DFT results

Calculations on copper aluminate [Fd-3m] with rVV10 yield an E_form of -2.43 eV per atom. In the lab, it shows a formation enthalpy of -1823 kJ/mol (298 K). With DFT-HSE06, we obtain for S4 Ta1 Tl3 [I-43m] (on the r2SCAN+rVV10 structure) a calculated smallest valence-to-conduction band separation at the same k-point of 3.27 eV. In the lab, S4 Ta1 Tl3 (I-43m) shows a band gap of 2.7 eV (optical absorption edge). Calculations on AgInTe2 [I-42d] with DFT-r2SCAN yield an energy of cohesion of 2.83 eV per atom. Measurements on it find a cohesive energy of 2.68 eV per atom (mass spectrometry). With PBE, under hydrostatic pressure, we obtain for chalcopyrite copper gallium disulfide an incompressibility of 76 GPa. In experiments on CuGaS2 (I-42d), the bulk modulus is 96 GPa. Calculations on alpha′-gallium sesquisulfide [Cc] with r2SCAN+D3 (remark: the highest polar mode's) yield a zone-center transverse-optic mode frequency ω_TO of 408 cm⁻¹. When Ga2S3 (γ, F-43m) is measured, the zone-centre TO phonon is 9.45 THz (298 K, infrared reflectivity). Calculations on L12 TaRh3 with revPBE yield a net spin moment of 0.00 μB/atom. With PBE+D3, we obtain for antifluorite magnesium silicide a G (polycrystalline average) of 49.5 GPa, a Young's modulus (isotropic average) of 116 GPa, an orientation-averaged Poisson's ratio of 0.172, an elastic stiffness coefficient c11 of 124 GPa, an elastic stiffness coefficient c12 of 26.0 GPa and an elastic stiffness coefficient c13 of 26.0 GPa. When it is measured, the shear modulus is 47.6 GPa (single crystal, isotropic average of measured single-crystal elastic constants), the Young's modulus is 120 GPa (antifluorite), the Poisson's ratio is 0.18, the C11 is 121 GPa and the C12 is 22 GPa (single crystal, 298 K, adiabatic). With DFT-PBEsol, we obtain for thenardite (sodium sulphate) an atomic volume of 12.7 Å^3/atom. As measured, it has a volume of 12.67 Å³/atom (diffraction). Calculations on otavite (cadmium carbonate) [R-3c] with DFT-PBEsol yield a unit-cell parameter a of 4.942 Å and a lattice parameter c of 16.185 Å. In the lab, it shows a = 4.92, c = 16.296 Å (X-ray powder diffraction). With vdW-DF3-opt2, we obtain for Cu1 Rb1 Se3 Zr1 [Cmcm] a unit-cell parameter a of 3.887 Å, a lattice constant b of 15.009 Å and a lattice parameter c of 10.164 Å. Measurements on it find a = 3.895 Å (single crystal, 293 K, single-crystal X-ray diffraction, on the paper's own axes). Calculations on In4(P2S6)3 [P21/c] with PBE+D3 yield a calculated smallest valence-to-conduction band separation at the same k-point of 1.61 eV. With r2SCAN+rVV10, we obtain for perovskite potassium nickel trifluoride an incompressibility of 94 GPa. Experimentally, it has a bulk modulus of 85.1 GPa (adiabatic). Calculations on rocksalt lithium iodide with SCAN yield a G (polycrystalline average) of 13.5 GPa, a Young's modulus (isotropic average) of 33.7 GPa, an orientation-averaged Poisson's ratio of 0.246, an elastic stiffness coefficient c11 of 38.2 GPa, an elastic stiffness coefficient c12 of 14.0 GPa and an elastic stiffness coefficient c13 of 14.0 GPa. When LiI (Fm-3m) is measured, the shear modulus is 10.89 GPa (NaCl structure, polycrystal, 298 K, Voigt-Reuss-Hill average of single-crystal constants, from single-crystal elastic constants), the Young's modulus is 27.45 GPa (NaCl structure, polycrystal, 298 K, Voigt-Reuss-Hill average of single-crystal constants, from single-crystal elastic constants), the Poisson's ratio is 0.261 (rock salt, single crystal, 295 K, Hill average of single-crystal constants, ultrasonic pulse), the C11 is 29.2 GPa (an adiabatic constant, at room temperature) and the C12 is 14 GPa (300 K). With DFT-PBEsol, we obtain for orthorhombic ZnSb [Pbca] a G (polycrystalline average) of 31.7 GPa, a Young's modulus (isotropic average) of 80.1 GPa, an orientation-averaged Poisson's ratio of 0.264, an elastic stiffness coefficient c11 of 98.2 GPa, an elastic stiffness coefficient c12 of 35.0 GPa and an elastic stiffness coefficient c13 of 35.4 GPa. As measured, ZnSb (Pbca) has a shear modulus of 32.2 GPa (at 300 K, from ultrasonic elastic constants), a Young's modulus of 80.6 GPa (single crystal, 300 K, Hill average of ultrasonic elastic constants) and a Poisson's ratio of 0.253 (single crystal, 300 K, Hill average of ultrasonic elastic constants). Calculations on tetragonal PTO with RPBE (remark: it relaxed far from the starting structure) yield a calculated smallest valence-to-conduction band separation at the same k-point of 2.94 eV. Calculations on barium manganese arsenide [I4/mmm] with PBE+U (remark: in its own antiferromagnetic order) yield a net spin moment of 0.00 μB/atom. With AM05, we obtain for rhombohedral Sb2Te3 [R-3m] an E_form of -0.11 eV per atom. In experiments on it, the formation enthalpy is -56.5 kJ/mol (rhombohedral, 298 K). Calculations on caesium carbonate [P21/c] (on the r2SCAN structure) with diffusion Monte Carlo yield an energy of cohesion of 4.84 eV per atom. Calculations on kagome Fe3Sn2 with HSEsol yield a net spin moment of 1.65 μB/atom. When it is measured, the net moment is 1.18 μB/atom (roughly, at 5 K). With r2SCAN0, we obtain for α-copper(I) azide an atomic volume of 13.6 Å^3/atom. Calculations on Mg3 N4 Si1 Sr1 [I41/a] with revPBE+D3 yield a unit-cell parameter a of 11.437 Å and a lattice parameter c of 13.498 Å. In the lab, it shows a = 11.495, c = 13.512 Å (293 K, diffraction). With r2SCANh, we obtain for NbS2Cl2 [C2/m] (on the r2SCAN+rVV10 structure) a calculated smallest valence-to-conduction band separation at the same k-point of 2.31 eV. With DFT-PBE, we obtain for O11 Pr2 Te4 [C2/c] an E_form of -1.77 eV per atom. Calculations on Mn4Nb2O9 [P-3c1] with DFT-HSE06 (remark: of the electrons alone, at long wavelengths) yield a refractive index of 2.14 and a birefringence of 0.0753.